First-principles data

Calculations on SrMg5P4 [P-3m1] with r2SCAN yield a lattice parameter along the a axis of 4.222 angstrom, a lattice parameter c of 13.80 angstrom, a mass density of 2.597 g/cm3 and an average distance from each atom to its closest neighbor of 2.644 angstrom. With HSE06, we obtain for Cd4HgS4Se [R3m] a heat of formation of -0.7 eV atom⁻¹. Calculations on Mn2CoSn [F-43m] (+2% biaxial strain in the (111) plane) with MACE-MPA-0 (machine-learned potential) yield a minimum optical phonon frequency ω_min at the Γ point (imaginary modes negative) of 134.7 1/cm. With HSE06, we obtain for Ir₂MoTa [Pmmm, orthorhombic] (remark: doubtful: it includes the strain energy of another functional's geometry) a heat of formation of -0.5 eV atom⁻¹. With PBEsol, we obtain for Si₄GeSn₃ [P-43m, cubic] a mean atomic volume of 25 Å³/atom. Calculations on Ag3PS4 [Pmn21] (+1.5% biaxial strain in the (001) plane) with CHGNet 0.3.0 (machine-learned potential) yield a mean atomic volume of 22 Å³/atom. When unstrained Ag3PS4 (Pmn21) is measured, the volume is 21.32 Å³/atom (diffraction). With r2SCAN, we obtain for SrBa₂Te₃ [P-3m1, trigonal] a minimum optical phonon frequency ω_min at the Γ point (imaginary modes negative) of 55.71 1/cm, a Tr(κL)/3 at 300 K of 5.551 W/m·K, a lattice thermal conductivity perpendicular to the c axis at 300 K of 5.500 W/m·K, a lattice thermal conductivity κL along c at 300 K of 5.654 W/m·K and a mean κ_lat of the monoisotopic crystal at T = 300 K of 5.707 W/m·K. Calculations on SiGeO₄ [P1, triclinic] (+0.5% biaxial strain parallel to (100)) with r2SCAN yield a lattice parameter along the a axis of 4.904 angstrom, a cell parameter along the b axis of 7.429 angstrom, a lattice parameter c of 7.471 angstrom, a mass density of 3.478 g/cm3, an average distance from each atom to its closest neighbor of 1.652 angstrom and a shortest Ge nearest-neighbour distance of 1.728 angstrom.